## KTaO3 (Pm-3m), -3% uniaxial strain along [111]
DFT (r2SCAN) results
cell volume per atom: 12.5 Å3/atom
lab value: unstrained KTaO3 (Pm-3m): volume 12.69 Å³/atom (298 K, diffraction)

## Sc4InN5 (C2/m)
DFT-PBE results
cell volume per atom: 11.8 Å3/atom

## Mg4SnSiO8 (P3m1)
MACE-MPA-0 (machine-learned potential) results
polycrystalline shear modulus in the Voigt-Reuss-Hill approximation: 23.09 GPa
aggregate Young's modulus Y (VRH): 64.15 GPa
c11: 122.5 GPa
c12: 81.14 GPa
c13: 54.21 GPa
c33: 272.2 GPa

## LaAl3O6 (P3m1)
MACE-MPA-0 (machine-learned potential) results
remark: without LO-TO splitting
ω_max(Γ): 780 cm^-1

## ZrN (zirconium nitride) (P63/mmc), biaxially strained by +2.25% in the (10-10) plane, cell otherwise fixed
DFT-PBE results
remark: doubtful
avg. Fermi velocity vF: 4.408 10⁵ m/s

## WFe2Al (I4/mmm)
LAK results
cell volume per atom: 13.8 Å3/atom

## HfNi12Ga3 (P4/mmm), under biaxial strain of +2% in the (001) plane
PET-OMat-S (machine-learned potential) results
cell volume per atom: 11.9 Å3/atom

## MnRhNiSn (F-43m)
DFT-PBEsol results
heat of formation: -0.25 eV per atom

## MgSiO3 (magnesium metasilicate) (C2/m), under biaxial strain of +1.5% in the (100) plane
MACE-MPA-0 (machine-learned potential) results
lowest zone-center optical phonon frequency (negative if imaginary): 150.4 cm^-1

## MgSiCSe (R3m)
DFT (LDA) results
remark: without LO-TO splitting
ω_max(Γ): 1004 cm^-1

## MgCdZnO3 (P3m1), under biaxial strain of +0.5% in the (0001) plane
DFT (r2SCAN) results
lowest zone-center optical phonon frequency (negative if imaginary): 30.85 cm^-1

## WSeS (tungsten sulfoselenide) (P-6m2)
HSE06@PBE results
calculated Eg: 0.98 eV
lab value: WSeS (P3m1): optical gap 1.84 eV (film, 1 layer, photoluminescence band centre)

## CdZnTe2 (P-4m2)
DFT-PBE results
hole eff. mass (directional harmonic avg.): 0.151 mₑ

## rock-salt tin telluride (Fm-3m)
DFT-PBEsol results
polycrystalline P-wave velocity: 3.678 km s⁻¹
isotropic aggregate VS: 2.172 km s⁻¹
Debye temperature ΘD from the average sound velocity: 228.3 K
lab value: longitudinal speed of sound 3005 m/s, transverse speed of sound 1838 m/s, or 1.838 km/s, Debye temperature 130 K (approximate)

## HfSiGe2 (P-4m2)
DFT (LDA) results
mean density of states in a window of roughly ±0.2 eV centred on EF: 0.558 states/eV per atom
avg. Fermi velocity vF: 3.111 10⁵ m/s

## alpha-lanthanum sulfide, under biaxial strain of +0.5% in the (001) plane
DFT (LDA) results
d_max from La to its first coordination shell: 3.093 Å
out-of-plane strain normal to (001): -0.436 %